compound & symmetry & system & method & remark & V/N [Å3/atom] & experiment \\
\hline
AlGaNAs & #6 & - & DFT (PBEsol) & - & 16.6 & - \\
MnFeCo6 & #123 & +0.8% biaxial strain in the (110) plane & DFT (PBEsol) & doubtful & 10.5 & - \\
LaCu3Pt2 & #191 & -0.8% uniaxial strain along [1-100] & DFT (PBEsol) & - & 16.4 & - \\
ordered AlSb0.25As0.75 & #215 & - & r2SCAN meta-GGA & - & 24.4 & - \\
barium orthostannate & #139 & - & MACE-MPA-0 (machine-learned potential) & - & 17.0 & volume 16.17 Å³/atom (diffraction) \\
cubic CsPbCl3 & Pm-3m & -1.6% biaxial strain in the (111) plane & DFT (PBE) & - & 36.4 & unstrained CsPbCl3 (Pm-3m): volume 35.22 Å³/atom (diffraction) \\
La2PbSnO6 & #148 & +1% biaxial strain in the (0001) plane & DFT (PBEsol) & - & 16.1 & - \\
Sc2O2S & P63/mmc & +1% uniaxial strain along [1-100] & PET-OMAD-S (machine-learned potential) & - & 13.3 & unstrained Sc2O2S (P63/mmc): volume 13.43 Å³/atom (diffraction) \\
27R-silicon carbide & #160 & -1.2% biaxial strain in the (0001) plane & MACE-MPA-0 (machine-learned potential) & - & 10.4 & unstrained SiC (27-layer polytype, R3m): volume 10.34 Å³/atom (diffraction) \\
cubic perovskite calcium titanate & - & - & r2SCAN meta-GGA & - & 11.5 & CaTiO3 (Pnma): volume 11.18 Å³/atom (diffraction) \\
CoCuSi4 & R-3m & +4.5% biaxial strain in the (0001) plane & DFT (PBE) & - & 14.7 & - \\
AlBNAs & P3m1 & - & rVV10 & - & 14.0 & - \\